Within r²SCAN, As2CaMn (Imm2, no. 44) is found to have a largest local moment of 3.83 μB, a magnetization of 0.00 T and a spin polarization ratio at the Fermi energy (absolute value) of 0.0 %.

Within PBE, OsSbTe (P21/c) is found to have a calculated band gap Eg of 0.86 eV.

Within r²SCAN, MnO6Pa2 (C2/c, no. 15) is found to have a calculated band gap Eg of 1.33 eV.

LiTlF4 (P21212) was studied in PBE, where its density equals 5.79 g/cm3, its formation energy with respect to competing phases equals 32 meV atom⁻¹ and its cohesive energy (E_coh) equals 3.53 eV atom⁻¹.

Within r²SCAN, BiSc2 (P4/nmm, no. 129) is found to have a ΔEf of -0.66 eV atom⁻¹.

Within r²SCAN+D4, CH9P2O2N (P1, no. 1) is found to have a magnetic moment per atom of 0.00 μ_B/atom.

CrCsO2 (C2/m, no. 12) was studied in r²SCAN+U, where its ΔEf equals -1.76 eV atom⁻¹.

Within G₀W₀@r²SCAN, Cu2NaSe4V (P1, no. 1) (start: r²SCAN) is found to have a smallest direct energy gap from single-shot GW with r²SCAN orbitals and eigenvalues of 1.56 eV and a r2SCAN-based G0W0 direct–fundamental gap difference of 0.00 eV.

orthorhombic LaFeO3 (Pnma) was studied in r²SCAN+U, where its mean atomic volume equals 12.2 Å³ per atom. Measurements on it find a volume of 12.10 Å³/atom (50 K, diffraction).

MnGaB (Cmmm) was studied in r²SCAN, where its mean atomic volume equals 11.6 Å³ per atom.

Be2F2NNa (P-3m1, no. 164) was studied in r²SCAN+rVV10, where its density equals 3.00 g/cm3, its formation energy with respect to competing phases equals 98 meV atom⁻¹ and its cohesive energy (E_coh) equals 4.92 eV atom⁻¹.

Within HSE06, Ag2BaO4 (Cmmm, no. 65) is found to have a calculated band gap Eg of 2.32 eV.

SrCaCu4S4 (P-3m1) was studied in r²SCAN, where its magnetic moment per atom equals 0.00 μ_B/atom.

MgSmSn (I4/mmm, no. 139) was studied in r²SCAN, where its ΔEf equals -0.70 eV atom⁻¹.

Within r²SCAN linear response, Monte Carlo, LiTl2FeCl6 (P4/mbm) (transition: Néel) is found to have a Néel temperature from linear-response theory of 224 K.

Within r²SCAN, ClF3PdRb2 (P1, no. 1) is found to have a mean atomic volume of 23.7 Å³ per atom.